DFT results

LDA run on GaAlTeS (space group P3m1) (remark: doubtful) finished: electron effective mass m* = 0.45 mₑ
HSE06 run on CaGa4 (space group I4/mmm) finished: computed VBM–CBM gap = 0.0 eV
HSE06 run on PbSn2ZnS4 (space group Cm), -1.5% biaxial strain in the (100) plane finished: computed VBM–CBM gap = 1.4 eV
MGGAC run on ilmenite-type LiNbO3 (space group R-3), -2% biaxial strain in the (11-20) plane finished: computed VBM–CBM gap = 4.5 eV; vs experiment: unstrained LiNbO3 (R3c): optical gap 3.81 eV (optical absorption)